zinc-blende MgSe (F-43m), -2.4% biaxial strain in the (111) plane by DFT-PBEsol => energy relative to the unstrained structure 8.039 meV per atom, mean in-plane stress (negative in compression) -2.073 GPa
La2NiPtBi2 (P-4m2) by DFT (LDA) => highest Gamma-point phonon wavenumber of the calculated cell 164.0 1/cm
MgHg5Se2Te4 (#8), at 2 GPa by DFT-PBEsol (remark: without LO-TO splitting) => ω_max(Γ) 284 1/cm
YAlP2 (#156) by DFT (LDA) => calculated minimum direct band gap 1.497 eV
Y2SiMoO8 (I-4), +1.2% biaxial strain in the (001) plane by DFT-r2SCAN => out-of-plane strain ε_⊥ for the (001) orientation -0.945 %
In4TeSe2S (#8) by optPBE-vdW => calculated band gap 0.3 eV
Al6P2AsSb3 (#156) by DFT-HSE06 (remark: doubtful: it includes the strain energy of another functional's geometry) => formation energy per atom -0.4 eV atom⁻¹
InAlAsBi (#115) by M08-HX => calculated band gap 2.0 eV
TaTiSi4 (#12), on the lattice of ZrTiSi4 by DFT-r2SCAN => avg. NN distance r_NN 2.686 angstrom, avg. NN distance at the Ta site (14 neighbors) 2.907 angstrom
NaRhSe2 (#166) by DFT-PBEsol => volume 20 Å³ per atom
Hf2CSi (Pmn21) by rev-vdW-DF2 => density of states within about 0.2 eV of the Fermi energy 0.432 states/eV per atom
Sc2SbBi (#194), +1.5% biaxial strain in the (0001) plane by SevenNet-l3i5 (machine-learned potential) (remark: without LO-TO splitting) => ω_max(Γ) 201 1/cm
LiYSe2 (#156) by AM05 (remark: doubtful: it includes the strain energy of another functional's geometry) => formation energy per atom -1.7 eV atom⁻¹
BeZn4S5 (#119) by DFT-PBEsol => single-crystal elastic constant C13 66.29 GPa, single-crystal elastic constant C33 117.4 GPa, single-crystal elastic constant C44 52.11 GPa, Poisson's ratio (Voigt–Reuss–Hill average) 0.297, aggregate compressional wave velocity V_P 5.825 km s⁻¹, isotropic aggregate V_S 3.131 km s⁻¹
K2HgBr2Cl2 (#12) by r2SCAN+D3(BJ)-ATM (remark: doubtful) => reciprocal of the direction-averaged inverse hole effective mass 1.448 m_e
NaSnGaF6 (#143), on the lattice of InSnGaF6 by r2SCAN+rVV10 (remark: without LO-TO splitting) => ω_max(Γ) 533 1/cm
TaNb3V4Al4 (#25), +0.5% biaxial strain in the (001) plane by DFT-PBEsol => volume 15 Å³ per atom
LaIrAs (I41md), -2% biaxial strain in the (100) plane by vdW-DF-C09 => density of states within about 0.2 eV of the Fermi energy 0.635 states/eV per atom
HfCo4Pt (#216) by LAK => density of states within about 0.2 eV of the Fermi energy 1.024 states/eV per atom, spin polarization ratio near the Fermi energy -51.89 %, maximum site-projected spin moment 1.967 Bohr magnetons
GaB4As4Sb (#44) by DFT-r2SCAN => volume 16 Å³ per atom
cuprite (Cu2O) by DFT-r2SCAN => volume 13 Å³ per atom [expt.: volume 12.96 Å³/atom (diffraction)]
CdZn3Se3Te (Pmm2) by PET-OMat-S (machine-learned potential) => volume 27 Å³ per atom
Li2TlAlSe4 (#82) by vdW-DF-C09 => conduction-band effective mass 0.26 m_e
KNa2P (#59), -0.75% biaxial strain in the (001) plane by RS-DDH => calculated band gap 1.1 eV
Sr3V2O6 (#139) by DFT-PBEsol (remark: doubtful) => lowest ω_opt(Γ) (< 0 if imaginary) 94.96 1/cm
RbBrF6 (#166), +3% biaxial strain in the (10-10) plane, other dimensions held by r2SCAN+D3(BJ)-ATM => energy relative to the unstrained structure 3.772 meV per atom, mean in-plane stress (negative in compression) 1.114 GPa
Ba2Cd2Au4ZnAg (#21) by PET-MAD-S 1.6 (machine-learned potential) => lowest ω_opt(Γ) (< 0 if imaginary) 37.21 1/cm
PdRuF6 (#148), +1% biaxial strain in the (0001) plane, other dimensions held by DFT-r2SCAN => lowest ω_opt(Γ) (< 0 if imaginary) -862.5 1/cm
kesterite CdAg2SnS4 by DFT-HSE06 => formation energy per atom -0.5 eV atom⁻¹ [expt.: CdAg2SnS4 (phase not stated): formation enthalpy -0.4966 eV/atom (298 K)]
HfTa2Zr3N6 (#187) by DFT-PBEsol => single-crystal elastic constant C33 556.4 GPa, single-crystal elastic constant C44 132.5 GPa, Poisson's ratio (Voigt–Reuss–Hill average) 0.266, aggregate compressional wave velocity V_P 6.812 km s⁻¹, isotropic aggregate V_S 3.846 km s⁻¹, Debye temperature (elastic) 569.0 K
Ga3AlSb4 (Amm2) by DFT-r2SCAN => formation energy per atom -0.2 eV atom⁻¹
Ti3S4Se2 (#156) by rev-vdW-DF2 => formation energy per atom -1.4 eV atom⁻¹